DFT (r2SCAN) run on MnNi (R-3m, #166) finished: volume = 12.2 Å³/atom; vs experimental value: MnNi (P4/mmm): volume 11.89 Å³/atom (diffraction)
hybrid DFT (HSE06) run on Ni2SiO4 spinel, under biaxial strain of +1.6% in the (110) plane, other dimensions fixed finished: largest spin moment on one atom = 1.749 μB, energy relative to the unstrained cell = 7.417 meV/atom, mean in-plane stress, positive in tension = 7.698 GPa; vs experimental value: unstrained Ni2SiO4 (Pnma): ordered moment 2.08 μB (for Ni, 2 K, neutron powder diffraction)
rVV10 run on PSeCl (P3m1, #156), lattice parameters set to AsSeCl values finished: lowest optical phonon at the zone centre (negative if imaginary) = 51.46 cm⁻¹
HSE06+BSE run on AlB5N6 (P3m1, #156) finished: binding energy of the lowest direct exciton = 0.808 eV, energy of the lowest bright exciton = 5.484 eV, refractive index at 589 nm with excitons = 2.207
hybrid DFT (HSE06) run on GaCa3O (Pm-3m, #221), biaxially strained by +1.6% in the (001) plane (remark: doubtful) finished: lowest optical phonon at the zone centre (negative if imaginary) = 105.8 cm⁻¹
hybrid DFT (HSE06) run on VCoSi (F-43m) finished: mean electron effective mass = 0.39 m_e
MACE-MPA-0 (machine-learned potential) run on AlGa5P4Sb2 (Pmm2, #25), biaxially strained by -0.75% in the (001) plane finished: lowest optical phonon at the zone centre (negative if imaginary) = 51.11 cm⁻¹
hybrid DFT (HSE06) run on Ir4P4Te3S (R3), -1.5% biaxial strain in the (0001) plane finished: volume = 17.2 Å³/atom